ordered ScTe0.5Se0.5 (R-3m) | r2SCAN | average volume per atom: 22.9 A^3/atom
ordered AlP0.5As0.5 (P3m1), -2.4% biaxial strain parallel to (0001) | PET-OMAD-S (machine-learned potential) | average volume per atom: 20.9 A^3/atom
L12 Au3Li | SCAN | average volume per atom: 15.7 A^3/atom; vs experiment: volume 15.68 Å³/atom (diffraction)
MgCu2SiS4 (I-42m) | PET-OMAD-S (machine-learned potential) | average volume per atom: 18.2 A^3/atom; vs experiment: MgCu2SiS4 (Pmn21): volume 18.83 Å³/atom (293 K, diffraction)
Fe2CoSn (F-43m) | HSE06 | average volume per atom: 14.4 A^3/atom
BaTe (Pm-3m) | PBEsol | average volume per atom: 36.0 A^3/atom; vs experiment: BaTe (Fm-3m): volume 42.62 Å³/atom (diffraction)
GaAlAsSb (Pmm2), at 3 GPa | r2SCAN | average volume per atom: 24.8 A^3/atom
SrMg2P2O8 (P-3) | r2SCAN | average volume per atom: 14.3 A^3/atom
EuPtSn2Si (I4mm) | HSE06 | average volume per atom: 23.0 A^3/atom
SrTiP2O8 (C2/m) | r2SCAN+D3(BJ) | average volume per atom: 12.7 A^3/atom; vs experiment: SrTiP2O8 (C2/c): volume 12.90 Å³/atom (293 K, diffraction)
TiTaPtAl3 (Amm2) | PBEsol | average volume per atom: 15.4 A^3/atom
InAl3Sb4 (Pmm2) | PBEsol | average volume per atom: 30.4 A^3/atom
zinc-blende boron phosphide (F-43m), under uniaxial strain of +1% in the [110] direction | PBE0 | average volume per atom: 11.6 A^3/atom; vs experiment: unstrained BP (F-43m): volume 11.77 Å³/atom (diffraction)
LaTaO4 (lanthanum tantalate) (I41/a), +2.4% biaxial strain parallel to (001) | HSE06 | average volume per atom: 14.5 A^3/atom; vs experiment: unstrained LaTaO4 (Cmc21): volume 13.70 Å³/atom (diffraction)
ZrV2N (P4/nmm) | MS-B86bl | average volume per atom: 13.1 A^3/atom
BiSbIn2O6 (Pmn21), +1% uniaxial strain along [001] | optB88-vdW | average volume per atom: 14.3 A^3/atom